ErNbO2 (R-3m, rhombohedral) | SevenNet-l3i5 (machine-learned potential) | volume: 12.7 Å³/atom
Ru4PtCu4Al3 (Cm, monoclinic), (001) in-plane biaxial strain of +2% | PBE | volume: 13.8 Å³/atom
HfS2 (Fd-3m, cubic) | PET-OMat-S (machine-learned potential) | volume: 23.2 Å³/atom
YCu (Pm-3m) | PET-OMat-S (machine-learned potential) | volume: 20.9 Å³/atom
Sc2GeHfO7 (Cm, monoclinic), (001) in-plane biaxial strain of +1% | PET-MAD-S 1.6 (machine-learned potential) | volume: 13.6 Å³/atom
chalcostibite-type CuSbSe2, (010) in-plane biaxial strain of +2.4% | PBE | volume: 25.4 Å³/atom
Si3GeN4SeO (P1, triclinic), P1 configuration, 54% heteroatomic pairs | PBEsol | volume: 13.4 Å³/atom
HfWN2 (P-6m2, hexagonal), 2 GPa | SevenNet-0 (machine-learned potential) | volume: 10.3 Å³/atom
InS (I4/mcm, tetragonal) | MACE-MPA-0 (machine-learned potential) | volume: 27.0 Å³/atom [measured: InS (Pnnm): volume 23.29 Å³/atom (diffraction)]
Ge2Ga2Te5 (P-3m1, trigonal), (0001) in-plane biaxial strain of +1.2% | rVV10 | volume: 28.8 Å³/atom
ScTaO4 (Cmc2_1, orthorhombic), (100) in-plane biaxial strain of -0.8% | PBE | volume: 12.9 Å³/atom
PdAgCuBi (P3m1, trigonal) | PET-OMAD-S (machine-learned potential) | volume: 18.4 Å³/atom
ZrSiO4 (I-4m2) | PBE | volume: 11.7 Å³/atom [measured: ZrSiO4 (I41/amd): volume 10.99 Å³/atom (diffraction)]
GaB4N3As2 (Cm, monoclinic) | GFN1-xTB (tight binding) (remark: doubtful: it relaxed to a cell whose proportions differ from the given one's by over 8%) | volume: 12.9 Å³/atom
Pt3PdGe2Si2 (Pm, monoclinic) | PET-OMAD-S (machine-learned potential) | volume: 15.4 Å³/atom
ZrGeSi4N8 (Pm, monoclinic), uniaxial strain ε = +1% along [001] | PET-OMat-S+D3(BJ) (machine-learned potential) | volume: 11.9 Å³/atom